Calculated properties

Compound & Space group & Case & Theory & Remark & Result & measured \\
\hline
MgO₂Zn & R3m, No. 160 & under biaxial strain of +1.5% in the (0001) plane & DFT-LDA & - & minimum optical phonon frequency ω_min at the Γ point (imaginary modes negative) 118.2 cm⁻¹ & - \\
LiAlSi & F-43m & -1% biaxial strain in the (110) plane & PBEsol+D3(BJ) & - & E(ε) − E(0) 1.846 meV per atom; avg. in-plane stress (+ = tension) -1.785 GPa & - \\
AuLaSn & P6₃mc, No. 186 & - & vdW-DF-C09 & - & enthalpy of formation -0.86 eV atom⁻¹ & - \\
AsB₃N₂ & I4̄m2, No. 119 & under biaxial strain of +1.6% in the (001) plane & DFT (PBEsol) & - & vt (polycrystal) 6.853 km s⁻¹; Debye temperature (elastic) 1107 K & - \\
antifluorite dirubidium sulfide & - & at a pressure of 4 GPa & revPBE+D3(BJ) & - & volume 33.3 Å^3/atom & Rb2S (Fm-3m) at ambient pressure: volume = 37.31 Å³/atom (diffraction) \\
L10 CuNi & P4/mmm, No. 123 & - & DFT (PBEsol) & - & C33 259.6 GPa; C44 115.6 GPa; VRH Poisson's ratio 0.338; speed of sound (longitudinal, polycrystalline) 5.670 km s⁻¹; vt (polycrystal) 2.804 km s⁻¹; Debye temperature (elastic) 424.7 K & - \\
bct indium metal & - & +3% [100] uniaxial strain, lateral dimensions fixed & DFT (PBEsol) & - & electron-phonon coupling parameter 1.090; electron mean free path λ (300 K) 7.881 nm & unstrained In (I4/mmm): electron–phonon coupling constant = 0.69 (by McMillan's formula, inverted McMillan formula from Tc and the Debye temperature) \\
ZnTe & F-43m & - & PET-OMAD-S (machine-learned potential) & - & shear modulus (VRH average) 23.46 GPa; Hill-averaged Young's modulus 60.71 GPa; C11 68.96 GPa; C12 39.15 GPa; C44 31.80 GPa; VRH Poisson's ratio 0.294 & shear modulus = 23.4 GPa, Young's modulus = 61.1 GPa, C11 = 72.2 GPa (cubic), C12 = 40.7 GPa (cubic), C44 = 31.2 GPa (300 K), Poisson's ratio = 0.3 (isotropic average of measured elastic constants) \\
vacancy-ordered double perovskite cesium chlorostannate & - & at a pressure of 1.5 GPa & HSE06@PBE & - & calculated minimum direct energy gap 3.805 eV & Cs2SnCl6 (Fm-3m) at ambient pressure: optical gap = 4.89 eV (powder, diffuse reflectance) \\
zircon-type LuVO4 & I41/amd & - & DFT (PBEsol) & - & a-axis lattice constant 7.018 Å; length of lattice vector c 6.187 Å; density 6.320 g/cm3; average nearest-neighbor distance ⟨dNN⟩ 1.798 Å & a = 7.027, c = 6.231 Å (295 K, powder XRD), density = 6.266 g/cm³ (zircon-type, single crystal, 296 K, X-ray density, single-crystal X-ray diffraction) \\
Pb₂SeTe & P4/mmm, No. 123 & - & GFN1-xTB (tight binding) & doubtful: the cell and its end members may not have kept one structure & enthalpy of mixing ΔH_mix from the Fm3̄m end members PbSe and PbTe 39.52 meV per atom & - \\
ferroelectric LiNbO3 & R3c & at 4 GPa & DFT (PBE) & - & volume 10.5 Å^3/atom & LiNbO3 (R3c) at ambient pressure: volume = 10.61 Å³/atom (293 K, diffraction) \\
TaWCu2 & Fm-3m & - & r2SCAN meta-GGA & - & minimum optical phonon frequency ω_min at the Γ point (imaginary modes negative) 111.2 cm⁻¹ & - \\
TaNbC2 & P-6m2 & - & rSCAN & - & density of states within about 0.2 eV of the Fermi energy 0.422 states/eV per atom; ⟨vF⟩ 6.270 10⁵ m/s & - \\
WVN2 & P-6m2 & - & PET-OMAD-S (machine-learned potential) & - & bulk modulus B0 337 GPa & - \\
PdIn & Pm-3m & - & DFT (PBEsol) & - & bulk modulus B0 136 GPa & - \\
Nb & Im-3m & at 6 GPa & DFT (PBEsol) & - & volume 17.0 Å^3/atom & Nb (Im-3m) at ambient pressure: volume = 18.07 Å³/atom (diffraction) \\
cubic sodium monosulfide & - & under biaxial strain of -1% in the (001) plane & DFT (PBEsol) & - & speed of sound (longitudinal, polycrystalline) 5.430 km s⁻¹; vt (polycrystal) 3.122 km s⁻¹; Debye temperature (elastic) 365.5 K & - \\
AlNW₂ & P6₃/mmc, No. 194 & - & PW91 & doubtful: it includes the strain energy of another functional's geometry & enthalpy of formation -0.03 eV atom⁻¹ & - \\
Al₃As₄In & P4̄3m, No. 215 & - & DFT (PBEsol) & - & volume 24.1 Å^3/atom & - \\
rock salt calcium monosulfide & Fm3̄m, No. 225 & uniaxially strained by -1.2% along [001] & PET-OMAD-S (machine-learned potential) & - & E(ε) − E(0) 1.348 meV per atom; longitudinal stress in uniaxial tension (+) or compression (−) -1.640 GPa & - \\
rhombohedral LaOF & R-3m & - & DFT-LDA & - & electron effective mass m* 1.65 m_0 & - \\
AlBNP & P3m1, No. 156 & uniaxially strained by -1.5% along [11̄00] & DFT (PBE) & - & calculated Eg 1.17 eV & - \\
KYO2 & R-3m & - & PET-OMAD-S (machine-learned potential) & - & bulk modulus B0 84 GPa & - \\
rock salt calcium monoselenide & Fm3̄m, No. 225 & uniaxially strained by +2.25% along [001] & GLLB-SC & - & hole conductivity effective mass (directional harmonic mean) 0.483 m_0 & - \\
rock salt NaCl & Fm3̄m, No. 225 & at a pressure of 8 GPa & PBE+D3(BJ) & - & electron effective mass m* 0.38 m_0 & - \\
zinc blende ZnO & - & under biaxial strain of -1% in the (001) plane & DFT (PBEsol) & - & bulk modulus B0 150 GPa & unstrained ZnO (P63mc): bulk modulus = 139.9 GPa (ultrasonics) \\
Ag₂AuIn & P3̄m1, No. 164 & - & r2SCAN meta-GGA & - & volume 18.9 Å^3/atom & - \\
cubic aluminum monophosphide & - & uniaxially strained by +2.4% along [001] & r²SCAN+D4 & - & hole conductivity effective mass (directional harmonic mean) 0.366 m_0; E(ε) − E(0) 3.489 meV per atom; longitudinal stress in uniaxial tension (+) or compression (−) 2.369 GPa & - \\
Rb2BrF & P4/mmm & - & revPBE & - & volume 35.9 Å^3/atom & - \\
MgNa₅ & P6̄2m, No. 189 & - & PET-OMAD-S (machine-learned potential) & - & enthalpy of formation 0.06 eV atom⁻¹ & - \\
calcite-type ScBO3 & R-3c & - & r2SCAN meta-GGA & - & calculated minimum direct energy gap 4.876 eV & - \\